| crystal | space group | case | method | remark | result | experimental value |
|---|---|---|---|---|---|---|
| rhombohedral TiSi4C5 | R3m, No. 160 | - | PET-MAD-S 1.6+D3(BJ) (machine-learned potential) | - | E_f -0.30 eV per atom | - |
| orthorhombic VO2 (vanadium(IV) oxide) | Imma, No. 74 | ferromagnetic (100) sheets with alternating magnetization | PBEsol | - | average volume per atom 15.6 Å3/atom | VO2 (P21/c): volume 9.79 Å³/atom (diffraction) |
| ZrO2 | Pca21 | -3% biaxial strain in the (001) plane | CHGNet 0.3.0 (machine-learned potential) | - | average volume per atom 11.4 Å3/atom | unstrained ZrO2 (Pca21): volume 11.28 Å³/atom (diffraction) |
| ScIn3N4 | Cm | +2.4% biaxial strain in the (001) plane, other dimensions held | PBEsol | - | conduction-band effective mass 0.10 m0 | - |
| tetragonal Zr2Nb3C2N3 | I4mm, No. 107 | - | MACE-MPA-0 (machine-learned potential) | - | average volume per atom 11.7 Å3/atom | - |
| trigonal ZrTi2W3N6 | P3m1, No. 156 | - | r2SCAN | - | calculated bandgap 0.00 eV | - |
| monoclinic BaCoGe2O6 | C2/c, No. 15 | - | r2SCAN | - | maximum atom-resolved spin moment 2.700 Bohr magnetons | - |
| monoclinic AuCu3Sn4 | C2/m, No. 12 | under biaxial strain of -2.25% in the (001) plane | PET-MAD-S 1.6 (machine-learned potential) | - | strain energy 8.531 meV atom⁻¹; mean in-plane stress σ∥ (positive = tensile) -3.149 GPa | - |
| monoclinic IrNi3GeSi3 | Pm, No. 6 | - | PBEsol | - | average volume per atom 12.8 Å3/atom | - |
| rhombohedral AuGaO2 | R-3m, No. 166 | - | LDA | doubtful: it includes the strain energy of another functional's geometry | E_f -1.46 eV per atom | - |
| rhombohedral GeCr2SiSe6 | R3, No. 146 | - | r2SCAN+rVV10 | doubtful | hole effective mass mh* harmonically averaged over directions 2.689 m0 | - |
| Au3In5Sn3Sb | Amm2 | -0.75% biaxial strain in the (001) plane | PBE | - | DOS near EF (about ±0.4 eV) 0.418 states/eV per atom | - |
| β-Sn3N4 | P63/m | - | LDA | - | calculated bandgap 0.62 eV | Sn3N4 (γ, spinel, Fd-3m): band gap 1.6 eV (direct, approximate) |
| orthorhombic Sn2GeSiO8 | Pmmm, No. 47 | - | BLYP | - | calculated bandgap 0.00 eV | - |
| trigonal Mn6O | P-31m, No. 162 | uniaxial [0001] strain of +0.5% | PBEsol | - | DOS near EF (about ±0.2 eV) 1.161 states/eV per atom; strain energy 0.273 meV atom⁻¹; uniaxial stress (+ tensile, − compressive) 1.566 GPa | - |
| tetragonal KMgSb | P4/nmm, No. 129 | (001)-plane biaxial strain: -3%, cell clamped out of plane | HSE06@PBE | - | calculated Eg (direct) 2.016 eV | - |